{"formula": "MgCdSi", "sg": "P4/nmm", "xc": "DFT-r2SCAN", "E_form [eV per atom]": 0.00}
{"formula": "Ru2AgGe", "sg": "P21", "xc": "DFT-r2SCAN", "net spin moment [Bohr magnetons per atom]": 0.00}
{"formula": "ScInSb2", "sg": "Pc", "case": "no spin", "xc": "r2SCAN+rVV10", "E_form [eV per atom]": -0.62}
{"formula": "Bi4Te5", "sg": "C2/m", "experimental value": "Bi4Te5 (P-3m1): formation enthalpy -149.2 kJ/mol (powder, 298 K, EMF of concentration cells)", "xc": "HSE06+D3", "E_form [eV per atom]": -0.22}
{"formula": "Li3BaHoO4", "sg": "Pc", "xc": "DFT-r2SCAN", "E_form [eV per atom]": -2.64}
{"formula": "ZnBe2Si3N6", "sg": "Cm", "xc": "r2SCAN, at 300 K with vibrations", "mean atomic volume at T = 300 K (r²SCAN, lattice vibrations included) [Å3/atom]": 9.12}
{"formula": "Zr2N2Te", "sg": "P63/mmc", "xc": "r2SCAN+rVV10", "E_form [eV per atom]": -1.71}
{"formula": "Y2PtAs2", "sg": "R-3m", "case": "(10-17) facet", "xc": "DFT-r2SCAN", "surface energy per unit area [J m-2]": 1.02}
{"formula": "TiV2Si", "sg": "P42/mmc", "xc": "DFT-PBEsol", "volume [Å3/atom]": 13.3}
{"formula": "TcMn6Os", "sg": "P-6m2", "xc": "DFT-PBEsol", "shear modulus [GPa]": 144, "elastic modulus (E) [GPa]": 377}
{"formula": "Tb3ScFe8Si4C4", "sg": "C2/c", "xc": "DFT-r2SCAN", "mass density [g/cc]": 6.96, "DOS at EF [per eV per atom]": 0.333}
{"formula": "Ru7C", "sg": "R-3m", "xc": "DFT-r2SCAN", "E_form [eV per atom]": 0.08}
{"formula": "spinel Cu2GeO4", "xc": "r2SCAN+U+rVV10", "net spin moment [Bohr magnetons per atom]": 0.00}
{"formula": "Sr2Fe3RuSi4", "sg": "P1", "xc": "DFT-r2SCAN", "net spin moment [Bohr magnetons per atom]": 0.00}
{"formula": "Mg2Zn2SiN4", "sg": "I-42m", "xc": "DFT-r2SCAN", "volume [Å3/atom]": 11.3}
{"formula": "TiMnFeAl", "sg": "F-43m", "xc": "DFT-r2SCAN", "volume [Å3/atom]": 12.7}
{"formula": "Sc2O3", "sg": "R-3", "case": "spin-unpolarized", "experimental value": "Sc2O3 (Ia-3): formation enthalpy -455.4 kcal/mol (298 K)", "xc": "r2SCAN+U", "E_form [eV per atom]": -3.92}
{"formula": "Sn5C", "sg": "Pc", "xc": "DFT-r2SCAN", "E_form [eV per atom]": 0.07}
{"formula": "Re3Si", "sg": "R-3c", "xc": "DFT-PBEsol", "net spin moment [Bohr magnetons per atom]": 0.00}
{"formula": "Mg13Cd3Zn2Ni3O21", "sg": "Cm", "xc": "r2SCAN+U", "stabilisation energy of spiral magnetic order with respect to the lowest-energy collinear order [meV per magnetic atom]": 0.9, "spin rotation per unit length along the spiral propagation direction [° per nm]": 268, "real-space periodicity of the spiral magnetic order [Å]": 13, "spin-spiral turn angle between the closest neighbors that turn, measured from collinear alignment [deg]": 87}
{"formula": "W2Ge", "sg": "I4/mcm", "xc": "DFT-r2SCAN", "net spin moment [Bohr magnetons per atom]": 0.00}
{"formula": "ZnSnS", "sg": "P3", "xc": "r2SCAN+rVV10", "net spin moment [Bohr magnetons per atom]": 0.00}
{"formula": "Ni2Pd6H", "sg": "Fm-3m", "case": "(111) facet", "xc": "DFT-r2SCAN", "surface energy per unit area [J m-2]": 1.38}
{"formula": "NbRh3", "sg": "Pm-3m", "case": "(110) facet", "xc": "DFT-r2SCAN", "surface energy per unit area [J m-2]": 2.75}
{"formula": "NO2", "sg": "Pnma", "case": "(001) facet", "xc": "r2SCAN+rVV10", "surface energy per unit area [J m-2]": 0.08}
{"formula": "CaGa2BiAs", "sg": "P21/m", "xc": "r2SCAN+rVV10", "calculated VBM–CBM gap [eV]": 0.00}
{"formula": "MgZrO3", "sg": "R3c", "xc": "DFT-r2SCAN", "bulk modulus [GPa]": 161}
{"formula": "Sr2Fe2As3P", "sg": "Pm", "xc": "DFT-r2SCAN", "maximum magnetic moment on an individual atom [μB]": 2.79, "magnetic polarization J [T]": 0.00, "energy by which FM order is favored over the best competing order [meV per magnetic atom]": -267.3}
{"formula": "Cd4NiO5", "sg": "C2/m", "xc": "r2SCAN+U", "maximum magnetic moment on an individual atom [μB]": 1.71, "magnetic polarization J [T]": 0.00, "energy by which FM order is favored over the best competing order [meV per magnetic atom]": -1}
{"formula": "Ho3Mn3Fe8B4", "sg": "P6/mmm", "xc": "DFT-r2SCAN", "mass density [g/cc]": 8.29, "energy above the lowest-energy combination of other phases [meV/atom]": 23, "DOS at EF [per eV per atom]": 0.52}
{"formula": "Pd2HgPb", "sg": "Fm-3m", "xc": "r2SCAN+rVV10", "shear modulus [GPa]": 22, "elastic modulus (E) [GPa]": 62}
{"formula": "(NH4)2K3Al4TaF22", "sg": "P1", "xc": "DFT-HSE06", "net spin moment [Bohr magnetons per atom]": 0.00}